First-principles data

## CdSn(As₀.₆₂₅P₀.₃₇₅)₂ (I4̄2d), random substitutional alloy
r2SCAN+rVV10 results
volume: 26.9 Å³ per atom

## trigonal KPaAs₂O₈ (P3̄m1)
DFT (r2SCAN) results
volume: 17.3 Å³ per atom

## Hf₀.₂₅Mg₀.₇₅B₂ (P6/mmm), random substitutional alloy
DFT (r2SCAN) results
volume: 9.7 Å³ per atom

## Ba4RhAu (C2/c)
r2SCAN+rVV10 results
volume: 43.6 Å³ per atom

## trigonal BiSb₂Te₃ (P3̄m1)
r2SCAN+rVV10 results
volume: 33.3 Å³ per atom

## BaAg2GeS4 (I-42m)
DFT (r2SCAN) results
volume: 23.7 Å³ per atom
measured: volume = 23.36 Å³/atom (diffraction)

## Zr₅Si₂.₂₅Ga₀.₇₅ (P6₃/mcm), random substitutional alloy
DFT (r2SCAN) results
volume: 19.6 Å³ per atom

## monoclinic Cu₂TiF₈ (copper titanium fluoride) (C2/m)
r2SCAN+rVV10 results
volume: 11.8 Å³ per atom